DFT results

tetragonal CaMnFeP2 [I-4m2, No. 119] by r2SCAN -> atomic volume 16.8 Å³ per atom
tetragonal MgZr2Rh [P4mm, No. 99] by r2SCAN -> atomic volume 19.7 Å³ per atom
monoclinic Na3BiV2O8 [P21/c, No. 14] by r2SCAN -> atomic volume 14.0 Å³ per atom
monoclinic Ta3Nb7 [C2/m, No. 12] by r2SCAN -> atomic volume 18.0 Å³ per atom
cubic TcSeS [F-43m, No. 216] by r2SCAN -> atomic volume 19.0 Å³ per atom
CoC2N4H2 [Pnnm] by r2SCAN -> atomic volume 10.3 Å³ per atom [observed: volume 10.48 Å³/atom (293 K, diffraction)]
monoclinic La3Zr7Ir4 [C2/m, No. 12] by r2SCAN -> atomic volume 23.4 Å³ per atom
InTa3O9 [Pnma] by r2SCAN -> atomic volume 11.3 Å³ per atom
ScPd8Sn2 [Immm] by r2SCAN -> atomic volume 16.8 Å³ per atom
HfZrSbAs [P-6m2] by r2SCAN -> atomic volume 22.0 Å³ per atom
cubic YRh4Sn [F-43m, No. 216] by r2SCAN -> atomic volume 17.0 Å³ per atom
orthorhombic TiNbSn [Cmcm, No. 63] by r2SCAN -> atomic volume 18.7 Å³ per atom